First-principles data

At the hybrid DFT (HSE06) level, the (100) surface of CuIn2PS2 (I-4m2) (4.0 Å film) shows a theoretical Eg of 1.89 eV.
According to PET-OMAD-S (machine-learned potential), the (10-10) surface of InSc2N3 (P-3m1) (11.2 Å film) has a γ_surf of 2.91 J/m^2.
At the DFT-PBE level, the (010) facet of wolframite-type zinc tungstate (17.5 Å slab) shows a γ_surf of 0.25 J/m^2.
At the DFT-PBE level, matlockite-type BaFCl (P4/nmm) shows a lattice constant a of 4.427 Å, a c of 7.320 Å, a mass density of 4.441 g/cm3, a mean nearest-neighbour distance of 2.860 Å and an average nearest-neighbor distance around Ba (CN = 4) of 2.672 Å. In the lab, BaFCl (P4/nmm) shows a = 4.416, c = 7.248 Å (diffraction) and a density of 4.51 g/cm³ (tetragonal, 291 K).
At the HSE06@PBE level, a sheet of WMoTe4 (Pmma) (2 layers) shows an electron affinity (EA) of 3.44 eV.
According to DFT (LDA), Al substituting for Si (Al_Si) (site 1 of 2) in alpha-silicon nitride (1 out of 12) (remark: doubtful: it includes the strain energy of another functional's geometry) has a substitution energy E_sub of 1.71 eV.
According to DFT (r2SCAN), a neutral Hf vacancy (V_Hf) (site 2 of 2) in ordered HfGe₀.₅Si₀.₅O₄ (I4̄, No. 82) (24 atoms per supercell) has a total spin moment ms of the cell of 4 μ_B and a largest atomic spin magnetic moment of 0.786 μ_B.
At the DFT (LDA) level, a film with its surfaces parallel to the (110) planes of boron phosphide (BP) (with a thickness of about 8 Å) shows an electron affinity (EA) of 5.44 eV.
According to DFT-PBEsol, a neutral Zr vacancy in SrZrPd2Sb2 (R3m) (24-atom cell, from the pure elements) has an energy of formation of 3.27 eV.
According to DFT-PBE, the (110) facet of TiGeSi (F222, No. 22) (8.5 Å slab) has a work function of 3.99 eV.
According to DFT-PBEsol, SnPbF4 (P4/mmm) has a mean electronic dielectric constant ε∞ of 3.635, a direction-averaged n(0) of 1.907 and a ne − no of -0.002.
According to DFT-PBEsol, the (100) facet of rammelsbergite (nickel diarsenide) (Pnnm, No. 58) (11.7 Å slab) (remark: doubtful: it includes the strain energy of another functional's geometry) has a γ_surf of 1.46 J/m^2.
According to spline MEAM (force field), the (001) facet of fcc titanium (6.1 Å slab) has a γ_surf of 1.52 J/m^2. Measurements on Ti (phase not stated) find a mean surface energy of 1.7 J/m² (high temperature, printed temperature unit doubtful).
According to SevenNet-0+D3(BJ) (machine-learned potential), Rb2NiO2 (I4/mmm) has an incompressibility of 25 GPa.
At the SevenNet-0 (machine-learned potential) level, ordered AlP₀.₂₅As₀.₅Sb₀.₂₅ (R3m, No. 160) shows an elastic stiffness c44 of 20.57 GPa, a Poisson's ratio (Voigt–Reuss–Hill average) of 0.322, an estimated Vickers hardness (empirical correlation) of 3.977 GPa, a longitudinal wave speed cL in a polycrystal of 5.339 km s⁻¹, a transverse elastic wave velocity in the polycrystal of 2.735 km s⁻¹ and an elastic Debye temperature θD of 315.3 K.
At the PET-MAD-S 1.6 (machine-learned potential) level, the (100) surface of LiAgF2 (Pmn21) (4.7 Å film) shows a γ_surf of 0.48 J/m^2.